Computed values

Task: estimate the PET-MAD-S 1.6 (machine-learned potential) result for tetragonal Cd2MoO8W [I-4, no. 82].
Answer: volume per atom 12 Å³/atom

Q: What does r2SCAN give for monoclinic NbS5Se3Sn3 [Cm, no. 8] (under 2 GPa)?
A: The longest Nb bond length in the first coordination shell is 2.762 Å and the volumetric strain is -4.554 %.

Task: estimate the r2SCAN+rVV10 result for trigonal Ga2Ge2S5 [P-3m1, no. 164].
Answer: volume per atom 19 Å³/atom

Task: estimate the HSE12 result for Hf4GaSe8 [F-43m].
Answer: volume per atom 24 Å³/atom

Q: What does PET-OMat-S+D3(BJ) (machine-learned potential) give for triclinic C8H12Cl4N4O2V2 [P-1, no. 2] (under 1 GPa)?
A: The volume per atom is 12 Å³/atom.
In the lab, C8H12Cl4N4O2V2 (P-1) at ambient pressure shows a volume of 13.76 Å³/atom (120 K, diffraction).

Q: What does PET-OMat-S (machine-learned potential) give for rhombohedral Ag3AsK3Sb [R3m, no. 160] (under 6 GPa)?
A: The volume per atom is 25 Å³/atom.

Task: estimate the LDA result for orthorhombic CoPdPtRu [Pmmm, no. 47] (lattice parameters set to FeCoPtPd values).
Answer: net spin moment 0.4 μB/atom

Task: estimate the mBEEF result for orthorhombic AlInPSb [Pmmm, no. 47] (lattice parameters set to InGaPSb values) (remark: doubtful).
Answer: ⟨vF⟩ 9.040 10⁵ m/s

Q: What does r2SCAN+D3(BJ) give for monoclinic Au2F5Pd [C2/m, no. 12] (under uniaxial strain of +1% in the [100] direction)?
A: The calculated bandgap energy is 0.0 eV.

Task: estimate the HSE06 result for PbBi2O6 [P-31m].
Answer: ρ 8.287 g/cc, mean nearest-neighbor separation 2.157 Å, cell parameter a 5.580 Å, lattice parameter c 5.358 Å and mean Bi-site bond distance (CN = 6) 2.104 Å

Task: estimate the r2SCAN result for cubic C6FeMnN6Rb2 [Fm-3m, no. 225] (under uniaxial strain of -1% in the [111] direction) (remark: doubtful: the cells may be in different spin or electronic states, so their differences needn't come from the stated change).
Answer: near-Fermi-level density of states (DOS, window half-width ≈ 0.4 eV) 0.202 states/eV per atom, spin polarization near EF -99.90 %, largest atomic spin magnetic moment 0.998 μ_B, ΔE vs. the undeformed cell -3.127 meV/atom and uniaxial stress (tension positive) -0.096 GPa

Q: What does r2SCAN give for hexagonal O6TeW [P6/mmm, no. 191] (+1.2% (11-20) biaxial strain)?
A: The volume per atom is 15 Å³/atom.

Task: estimate the r2SCAN result for rhombohedral HfN4Ti2Zr [R3m, no. 160].
Answer: cell parameter a 3.118 Å, lattice parameter c 30.47 Å, ρ 8.186 g/cc, mean nearest-neighbor separation 2.185 Å, shortest center-to-vertex distance in the Ti coordination polyhedron 2.146 Å and longest Ti bond length in the first coordination shell 2.192 Å

Task: estimate the MACE-MPA-0+D3(BJ) (machine-learned potential) result for monoclinic C3H6NSb [C2/c, no. 15].
Answer: lowest optical-branch frequency at the BZ center (negative for an imaginary mode) 20.03 cm-1

Q: What does r2SCAN give for rhombohedral Al3As7Ga3In [R3m, no. 160] (ε_biax = -2.25% in the (0001) plane, all other strains zero)?
A: The calculated direct gap Eg,dir is 1.031 eV.

Task: estimate the PBEsol result for cubic GaIr2Zn [Fm-3m, no. 225].
Answer: cell parameter a 6.006 Å, ρ 15.92 g/cc and mean nearest-neighbor separation 2.601 Å

Task: estimate the r2SCAN result for trigonal As2Cd2Sr [P-3m1, no. 164] (under uniaxial strain of -0.8% in the [0001] direction).
Answer: average lateral strain 0.170 %

Task: estimate the PET-MAD-S 1.6 (machine-learned potential) result for tetragonal Ag2Ga2La [I4/mmm, no. 139].
Answer: incompressibility 82 GPa

Task: estimate the HSEsol+SOC result for tetragonal Hf2Mn [I4/mmm, no. 139].
Answer: volume per atom 18 Å³/atom

Task: estimate the r2SCAN+rVV10 result for tetragonal Ir5Ru4 [I4/mmm, no. 139].
Answer: volume per atom 14 Å³/atom

Q: What does r2SCAN give for orthorhombic IrO8Ti2W [Cmm2, no. 35] (under uniaxial strain of -0.75% in the [001] direction)?
A: The longest Ti bond length in the first coordination shell is 2.055 Å and the average lateral strain is 0.247 %.

Task: estimate the HSE06 result for tetragonal CrO4Sc [I41/amd, no. 141] (spins antiparallel between neighbouring (001) planes).
Answer: largest atomic spin magnetic moment 0.991 μ_B

Task: estimate the PBEsol result for tetragonal HgSe2Zn [P-4m2, no. 115].
Answer: enthalpy of formation -0.4 eV/atom

Task: estimate the HSE06 result for Fe2Pt3Pd2 [C2/m] (spins up-up-down).
Answer: largest atomic spin magnetic moment 3.496 μ_B

Q: What does r2SCAN give for In4BiSe3 [I4/mmm] (on the lattice of In4BiTe3)?
A: The near-Fermi-level density of states (DOS, window half-width ≈ 0.2 eV) is 0.426 states/eV per atom.

Q: What does optB86b-vdW give for orthorhombic Al6CuRh5 [Cmmm, no. 65] (remark: doubtful: it includes the strain energy of another functional's geometry)?
A: The enthalpy of formation is -0.9 eV/atom.

Q: What does EAM (force field) give for Mo4Al [I4/m]?
A: The G_Hill is 86.49 GPa, the Hill-averaged Young's modulus is 223.7 GPa, the elastic constant C11 is 292.3 GPa, the elastic constant C12 is 125.1 GPa, the elastic constant C13 is 117.8 GPa and the elastic constant C33 is 314.3 GPa.

Task: estimate the HSE06+D3 result for CI3F3Si [C2/m].
Answer: calculated bandgap energy 4.1 eV

Q: What does r2SCAN give for tetragonal Cl5MoORb2 [I4mm, no. 107] (-1% (110) biaxial strain)?
A: The cell parameter a is 7.085 Å, the lattice parameter c is 9.688 Å, the ρ is 3.143 g/cc, the mean nearest-neighbor separation is 2.495 Å, the shortest center-to-vertex distance in the Rb coordination polyhedron is 3.463 Å and the longest Rb bond length in the first coordination shell is 3.583 Å.

Task: estimate the SCAN result for tetragonal GeSe2 [P41212, no. 92] (under +3% shear between [100] and [001]).
Answer: calculated bandgap energy 1.3 eV
Experiment gives unstrained GeSe2 (amorphous) an optical gap of 2.24 eV (298 K, approximate).

Q: What does BEEF-vdW give for monoclinic CuFe2Ni2Ru [C2, no. 5] (parallel spins)?
A: The near-Fermi-level density of states (DOS, window half-width ≈ 0.4 eV) is 1.085 states/eV per atom, the spin polarization near EF is -3.84 % and the largest atomic spin magnetic moment is 2.451 μ_B.

Task: estimate the TPSS result for tetragonal GeMoO4 [P-421m, no. 113].
Answer: calculated bandgap energy 0.0 eV